DFT results

HSE06 hybrid DFT predicts that Y3MnAl3Ge2 (P-62m) (remark: not the ground state) has a DOS within ~0.2 eV of EF of 0.349 states/eV per atom, a degree of spin polarisation around EF of 9.35 % and a maximum atom-resolved spin moment of 3.747 Bohr magnetons.
DFT (PBEsol) predicts that Ag7AuSn (Imm2) has an E_f of 0.0 eV/atom.
HISS predicts that the MoRh2 (001) surface (Pnma) (12.3 Å slab) has a DOS within ~0.2 eV of EF of 0.459 states/eV per atom.
HSE06 hybrid DFT gives MnCoGe (P6_3/mmc) a net spin magnetization integrated over the cell of 53.34 Bohr magnetons and a maximum atom-resolved spin moment of 3.762 Bohr magnetons. In experiments on MnCoGe (P63/mmc), the ordered moment is 2.4 μB (hexagonal Ni2In-type, for Mn, NMR).